formula & symmetry & system & method & remark & result & lab value \\
\hline
monoclinic Ta₂PdS₆ & C2/m & carbon incorporated on the sulfur sublattice (site 3 of 3), 1 in every 18 substituted & r2SCAN+rVV10 & doubtful: it includes the strain energy of another functional's geometry & substitution energy 4.1 eV & - \\
BaFe2Al9 & P6/mmm & neutral Al vacancy (10-fold site), 24-atom cell, from the pure elements & PBEsol & - & energy of formation 2.2 eV & - \\
trigonal Cd₆Zn₂SSe₇ & P3m1 & neutral zinc-on-cadmium antisite defect (site 3 of 6), 48-atom supercell, elemental reference states & r2SCAN+D3(BJ)-ATM & doubtful: it includes the strain energy of another functional's geometry & energy of formation -0.1 eV & - \\
CrMnNi4 & Amm2 & - & MACE-MPA-0 (machine-learned potential) & - & Voigt–Reuss–Hill shear modulus 72.13 GPa; polycrystalline Young's modulus (Hill) 185.3 GPa; frequency of the highest optical mode at Γ in the computed cell 252.3 cm^-1; ν_VRH 0.284; isotropic aggregate V_P 5.331 km/s; transverse wave speed c_T in a polycrystalline solid 2.925 km/s & - \\
monoclinic Rh₂CuAl₈ & C2/m & germanium incorporated on the aluminum sublattice (13-fold site), 1 in every 24 substituted & r2SCAN & - & density of states N(E) averaged over approximately E_F ± 0.4 eV 0.252 states/eV per atom & - \\
Y4AsTe3 & Cmmm & Ni substituting for As, 1 in 4 & vdW-DF3-opt2 & - & density of states N(E) averaged over approximately E_F ± 0.4 eV 0.472 states/eV per atom & - \\
RuRhPtAl3 & Amm2 & neutral Al vacancy (next to 6 Al, 2 Pt, 2 Rh and 4 Ru), 24-atom cell & r2SCAN-L & - & density of states N(E) averaged over approximately E_F ± 0.4 eV 0.260 states/eV per atom & - \\
tetragonal MnIr₈ & I4/mmm & nickel incorporated on the iridium sublattice (next to 10 Ir and 2 Mn), 1 in every 24 substituted & r2SCAN & - & density of states N(E) averaged over approximately E_F ± 0.4 eV 0.872 states/eV per atom; spin polarisation near the Fermi level 6.28 %; largest on-site spin moment 3.422 μB & - \\
orthorhombic YAgZrS₄ & Imma & bismuth incorporated on the sulfur sublattice (next to 1 Ag, 2 Y and 1 Zr), 1 in every 16 substituted & MS-B86bl & doubtful: it includes the strain energy of another functional's geometry & substitution energy 3.8 eV & - \\
Rb3BAs2 & C2/c & Ga substituting for B, 25% Ga & r2SCAN-L & - & calculated widest DOS gap near the Fermi level E_F 1.394 eV; calculated occupied-unoccupied gap 1.394 eV & - \\
monoclinic La₂IrRhAu & Pm & - & BLYP & doubtful: it includes the strain energy of another functional's geometry & enthalpy of mixing ΔH_mix from the Cmmm end members La₂Rh₂Au and La₂Ir₂Au -0.873 meV/atom & - \\
tetragonal VFePtPd & I4̄m2 & - & SevenNet-l3i5 (machine-learned potential) & - & lowest ω_opt(Γ) (< 0 if imaginary) -102.8 cm^-1 & - \\
Be6Nb8V & Pm & far pair & HISS & doubtful: it includes the strain energy of another functional's geometry & pair association energy (negative favors association) 0.349 eV & - \\
(110) orthorhombic BaMgH₄ surface & Cmcm & thickness t = 3.9 Å & r2SCAN+SOC & - & surface energy σ 0.5 J m-2 & - \\
tetragonal NaAlSi & P4/nmm & gallium incorporated on the silicon sublattice, 1 in every 8 substituted & LAK & doubtful: it includes the strain energy of another functional's geometry & substitution energy 0.2 eV & - \\
rhombohedral Na₄HgP₂ & R3̄m & - & PBEsol & - & volume 26 Å3/atom & volume 26.32 Å³/atom (diffraction) \\
WIrCo₂ & - & slab cut parallel to the (010) plane, ~9 Å thick ({10-10} of the parent hexagonal lattice), outermost Ir replaced by Rh & SOGGA & doubtful & net magnetization 0.3 μB/atom & - \\
tetragonal BaPd₄BiP₂ & P4/mmm & antimony incorporated on the bismuth sublattice, 1 in every 4 substituted & r2SCAN+SOC & doubtful: it includes the strain energy of another functional's geometry & substitution energy -0.6 eV & - \\
rhombohedral Sc₅Ti₃N₈ & R3̄m & - & PBEsol & - & density of states N(E) averaged over approximately E_F ± 0.4 eV 0.257 states/eV per atom; Voigt–Reuss–Hill shear modulus 186.6 GPa; polycrystalline Young's modulus (Hill) 446.6 GPa; elastic constant C11 489.6 GPa; elastic constant C12 119.8 GPa; elastic constant C13 124.8 GPa & - \\
monoclinic Ca₂V₃O₈ & C2/m & - & rMS-RPBEl & - & net magnetization 0.2 μB/atom & - \\
(100) beta-AgGaO₂ surface & - & thickness t = 10.9 Å & r2SCAN & - & surface energy σ 1.0 J m-2 & - \\
monoclinic TiNb₂SiGe₅ & C2 & - & HSE03 & - & calculated band gap 0.0 eV & - \\
Ta3Si5C8 & Pm & neutral Si vacancy (site 4 of 5), 32-atom cell, from the pure elements & r2SCAN & - & energy of formation 1.5 eV & - \\
monoclinic Hf₂ZrTaS₈ & P2/m & neutral sulfur vacancy (site 4 of 4), 24-atom supercell, elemental reference states & HSE06+D3(BJ) & doubtful: it includes the strain energy of another functional's geometry & energy of formation 3.4 eV & - \\
Pt2Al3 & P-3m1 & - & r2SCAN & - & cell parameter a 4.210 Å; lattice parameter c 5.185 Å & a = 4.207, c = 5.173 Å (Ni2Al3 type, powder XRD with LaB6 standard) \\
monoclinic KAuS₃ & C2/c & - & HSE06 & - & shortest nearest-neighbor distance 2.079 Å & - \\
(010) monoclinic Al₄PAsSb₂ surface & Cm & thickness t = 8.3 Å & HSE06 & - & surface energy σ 0.7 J m-2 & - \\
seligmannite (CuPbAsS₃) & - & neutral arsenic-on-sulfur antisite defect (site 4 of 4), 24 atoms/cell & PBEsol & doubtful: the moment doesn't fit the electron count, so bands are partly filled on this k-mesh & total spin magnetic moment of the cell 0.550 μB; largest on-site spin moment 0.085 μB & - \\
tetragonal Tl₂SeI₄ & I4/mmm & neutral iodine vacancy, 28-atom supercell, elemental reference states & HSE06 & doubtful: it includes the strain energy of another functional's geometry & energy of formation 1.2 eV & - \\
Rh8Al & I4/mmm & (110) surface, 5.7 Å film & PBEsol & - & density of states N(E) averaged over approximately E_F ± 0.2 eV 1.480 states/eV per atom & - \\
(010) orthorhombic SrSiO₃ surface & Pna2₁ & thickness t = 11.3 Å & MACE-MPA-0 (machine-learned potential) & - & surface energy σ 0.7 J m-2 & - \\
BeB2C2 & Pmmn & Al substituting for B (site 3 of 3), 1 in 16 & TASK & - & calculated occupied-unoccupied gap 0.000 eV & - \\